Formula & Space group & System & Functional & Remark & Result & experimental value \\
\hline
Ag5CrF8 & P21/c & - & r²SCAN & - & volume 14.4 Å^3/atom & - \\
VO$_{2}$F (vanadium dioxide fluoride) & #19 & - & r2SCAN+rVV10 & - & mass per unit volume 3.63 g/cm^3; ΔE vs. competing phases 1 meV/atom; E$_{coh}$ per atom 5.55 eV/atom & - \\
CaPrPd6 & P4/mmm & interstitial C & r²SCAN & 4f moments left out & E$_{b}$ of one added C atom 0.36 eV; relaxation volume of one C interstitial 6.2 Å³; change in total cell magnetisation on addition of one carbon atom 0.00 μ_B & - \\
Ni (nickel) & - & (111)-oriented surface & RPBE & - & DFT-RPBE adsorption energy E$_{ads}$ of C 2.31 eV; adsorption energy of CH$_{3}$ calculated with the RPBE functional 0.87 eV; RPBE adsorption energy difference ΔE_C − ΔE_CH$_{3}$ 1.45 eV & - \\
Sb$_{16}$Te$_{3}$ & #166 & - & r2SCAN+D4 & - & E$_{form}$ -0.03 eV/atom & - \\
YHfAu6 & P21/m & (100) surface & r²SCAN & - & surface energy per unit area 1.16 J m⁻² & - \\
Li$_{2}$V$_{7}$Si$_{4}$S$_{16}$ & #6 & - & r2SCAN+rVV10 & - & mass per unit volume 3.19 g/cm^3; ΔE vs. competing phases 27 meV/atom; E$_{coh}$ per atom 4.79 eV/atom & - \\
Rb$_{3}$W$_{2}$O$_{8}$ & #12 & - & r²SCAN & - & shear modulus μ 11 GPa; modulus of elasticity 30 GPa & - \\
Mg$_{3}$W$_{2}$O$_{10}$ & #2 & - & r2SCAN+U & - & bulk modulus B 120 GPa & - \\
Mg$_{5}$TeSe$_{3}$S & #8 & - & HSE06+D3 & - & lowest E$_{f}$ (antisite pair) 6.58 eV & - \\
Ag2MnTeO6 & P-31c & - & r2SCAN+U+rVV10 & the magnetic order is undecided & maximum on-site magnetic moment 2.65 μ_B; net magnetization 0.00 T; energy of the lowest non-ferromagnetic order relative to the ferromagnetic state 0.0 meV per magnetic atom & - \\
TiNbAl$_{2}$ & #139 & (112)-oriented surface & r²SCAN & - & surface energy per unit area 1.95 J m⁻² & - \\
NiCuSb2 & P-3m1 & (10-10) surface, sites: 1 & RPA, on RPBE's structures & - & hydrogen adsorption energy in the random phase approximation 0.07 eV; ΔE$_{ads}$ of CO at the RPA level -0.43 eV; ΔE_H* − ΔE_CO* at the RPA level 0.50 eV & - \\
SrZrW$_{2}$N$_{6}$ & #15 & - & evGW0 from r2SCAN & - & smallest direct gap from eigenvalue self-consistent GW0 3.27 eV & - \\
AlNbCl8 & C2/c & - & r2SCAN+rVV10 & - & E$_{form}$ -1.69 eV/atom & - \\
CoIrIn$_{6}$ & #65 & - & r²SCAN & - & mass per unit volume 9.07 g/cm^3; ΔE vs. competing phases 7 meV/atom; E$_{coh}$ per atom 3.42 eV/atom; density of states at the Fermi level 0.25 per eV per atom & - \\
Sr$_{2}$C$_{13}$O$_{2}$ & #150 & - & optB88-vdW & - & magnetic moment 0.00 μB/atom & - \\
ilmenite-type manganese metastannate & #148 & - & r2SCAN+U & - & volume 12.1 Å^3/atom & volume 12.02 Å³/atom (diffraction) \\
LiCuMgSe2 & P3m1 & - & r²SCAN & - & calculated minimum direct energy gap 1.44 eV & - \\
MgZnSi$_{2}$N$_{4}$ & #7 & (010)-oriented surface & r2SCAN+rVV10 & - & ionization potential 5.01 eV & - \\
ZnNiO$_{2}$ & #166 & - & HSE06 (on a learned potential's structures, which DFT didn't relax again where its forces were small, with any size correction from that potential's own relaxations, and in HSE06's lattice) & here with no correction for the supercell's size & activation energy for oxygen migration by the vacancy mechanism along the most favourable path, calculated with HSE06 1.66 eV & - \\
Ti$_{32}$Ga$_{4}$Ge$_{8}$As$_{4}$O & #38 & spin polarization neglected & r²SCAN & - & volume 15.5 Å^3/atom & - \\
MnGaO$_{3}$ & #73 & - & HSE & - & E$_{form}$ -1.92 eV/atom & - \\
RbTiO(OH)$_{3}$ & #148 & - & HSE & - & volume 14.7 Å^3/atom & - \\
orthorhombic AgInGeS4 & #33 & substitutional Ga impurity at the Ge site (GaGe) & r2SCAN, against HSE06's band edges & - & deepest defect level measured from the nearest band edge 0.56 eV; acceptor level above the VBM 0.56 eV; classical capture barrier 2.35 eV; acceptor PL peak energy 1.52 eV & - \\
CsCaAs & #129 & - & r²SCAN & - & mass per unit volume 3.70 g/cm^3; E$_{coh}$ per atom 2.94 eV/atom & - \\
Cu$_{4}$Al$_{6}$P$_{16}$S & #227 & - & r2SCAN+rVV10 & - & magnetic moment 0.00 μB/atom & - \\
NiTa2O6 & P42/mnm & (111) surface & r2SCAN+U & - & surface energy per unit area 1.36 J m⁻² & - \\
β-BaZn$_{2}$P$_{2}$ & - & - & r²SCAN & - & E$_{form}$ -0.82 eV/atom & - \\
RbCa$_{23}$Zr$_{3}$TaO$_{32}$ & #8 & - & r2SCAN0 & - & volume 14.5 Å^3/atom & - \\
monoclinic wolframite-type cupric tungstate & - & - & r2SCAN+U (on a learned potential's structures, which DFT didn't relax again where its forces were small, with any size correction from that potential's own relaxations) & - & 3D O vacancy migration barrier 1.56 eV & - \\
Tm11Sb2Te20 & P2/m & neutral Te vacancy & r2SCAN+rVV10 & 4f moments left out & total magnetic moment difference (cell with one vacancy minus perfect cell) 0.00 μ_B & - \\